Calculated properties

We ran PET-OMat-S+D3(BJ) (machine-learned potential) on Cs2PbBr6 in Fm-3m and found that its mean atomic volume is 36.9 Å³ per atom.
We ran BEEF-vdW on HfAu₂ in I4/mmm and found that its mean atomic volume is 19.0 Å³ per atom.
We ran DFT-LDA on CdS (cadmium sulfide) in R3m and found that its mean atomic volume is 24.4 Å³ per atom. Measurements on CdS (F-43m) find a volume of 24.81 Å³/atom (diffraction).
We ran HSE on In₃Al₂As₅ in R3m (at p = 1 GPa) (remark: without LO-TO splitting) and found that its highest Γ-point phonon frequency is 375 cm⁻¹.
We ran GGA-PBEsol on C40 VSi2 in P6222 (+1% biaxial strain in the (11-20) plane) (remark: without LO-TO splitting) and found that its highest Γ-point phonon frequency is 412 cm⁻¹.
When CsRb₃Au₂Bi₂ in Pm is calculated with MACE-MPA-0+D3(BJ) (machine-learned potential), the mean atomic volume is 39.1 Å³ per atom.
When YNiB₂ in Amm2 ([100] axis strained uniaxially by +2.25%) is calculated with HSE, the theoretical VBM–CBM gap is 0.00 eV.
When Zr₂InN MAX phase is calculated with optB86b-vdW, the DOS near E_F (about ±0.2 eV) is 0.416 states/eV per atom.
When NiGe (nickel germanide) in P2₁3 is calculated with LDA (VWN) (remark: doubtful: the average over energy may be far from the value at the Fermi level itself, and can even change the other way), the DOS near E_F (about ±0.2 eV) is 0.426 states/eV per atom.
When HgZn3SeTe3 in Amm2 is calculated with r²SCAN+D4+SOC, the mean atomic volume is 28.3 Å³ per atom.
When SnCuGe in F4̄3m is calculated with r²SCAN, the bulk elastic modulus is 83 GPa.
We ran r²SCAN on LiNbOsSi in F4̄3m and found that its effective mass of electrons is 0.30 m_e.
We ran GGA-PBEsol on Al₂NP in P3m1 and found that its bulk elastic modulus is 117 GPa.
When ZnPSe in Pmn2₁ is calculated with r²SCAN, the theoretical VBM–CBM gap is 0.00 eV.
When Zr₄CdSiC₂ in P6̄m2 (in the Zr₄InSiC₂ lattice) is calculated with SCAN+rVV10, the DOS near E_F (about ±0.2 eV) is 0.455 states/eV per atom.
We ran GGA-PBEsol on Sn₅SSe₃Te in R3m and found that its mean atomic volume is 26.6 Å³ per atom.
When TaW3Mo3Al in R3 is calculated with PET-OMAD-S (machine-learned potential), the polycrystalline shear modulus in the Voigt-Reuss-Hill approximation is 105.4 GPa, the E_Hill is 276.7 GPa, the elastic stiffness coefficient c11 is 378.4 GPa, the elastic stiffness coefficient c12 is 167.4 GPa, the elastic stiffness coefficient c13 is 191.2 GPa and the elastic stiffness coefficient c33 is 355.7 GPa.
We ran r²SCAN on SnPb₂CGe₂ in I4̄m2 and found that its enthalpy of formation is 0.66 eV/atom.
When V₇Cr in P4̄m2 is calculated with r²SCAN+rVV10, the DOS near E_F (about ±0.4 eV) is 1.170 states/eV per atom and the mixing enthalpy (reference states: Cr and V, both in space group Pm3̄n) is -0.494 meV per atom.
We ran SCAN+rVV10 on ScZn₂ in P6̄2m (remark: doubtful: the cell isn't fully relaxed) and found that its mean atomic volume is 16.6 Å³ per atom.
We ran HISS on CaYC₄ in Cmmm ([001] axis strained uniaxially by +3%) and found that its lowest optical phonon frequency at Γ (imaginary shown as negative) is 100.6 cm⁻¹.
We ran DD-RSH-CAM on ZrSe₂ (zirconium diselenide) in R3̄m and found that its theoretical minimum direct band gap is 1.847 eV. When ZrSe2 (P-3m1) is measured, the smallest direct gap is 1.61 eV.
When CuGa₇ in Fm3̄m is calculated with GGA-PBEsol, the lowest optical phonon frequency at Γ (imaginary shown as negative) is -30.23 cm⁻¹.
We ran r²SCAN on Rb₄ZnP₂ in R3̄m and found that its effective mass of electrons is 0.29 m_e.
We ran r²SCAN on MgBe2SeS2 in Cc (-2.4% uniaxial strain along [001]) and found that its total energy per atom referenced to zero strain is 3.368 meV per atom and its uniaxial normal stress (compression negative) is -2.493 GPa.
We ran PBEsol0 on RbSrCaO₆I in R3 (at p = 5 GPa) and found that its theoretical VBM–CBM gap is 5.91 eV.
When HOF in P212121 (at 4 GPa) is calculated with vdW-DF-cx (remark: without LO-TO splitting), the highest Γ-point phonon frequency is 2886 cm⁻¹.
When SrCO₃ (strontium carbonate) in R32 is calculated with GGA-PBEsol, the theoretical minimum direct band gap is 4.770 eV.
When SnGe in Cm is calculated with GGA-PBEsol, the lowest optical phonon frequency at Γ (imaginary shown as negative) is 25.30 cm⁻¹.
We ran DFT-LDA on Mg₃NBi in Pm3̄m and found that its effective mass of electrons is 0.21 m_e.
We ran r²SCAN on Ca₂AsP₃N₈ in P1 and found that its mean electronic dielectric constant ε_∞ is 4.291 and its long-wavelength index of refraction (isotropic average) is 2.072.
We ran r²SCAN on LiAgAl2S4 in I-4 and found that its enthalpy of formation is -1.22 eV/atom.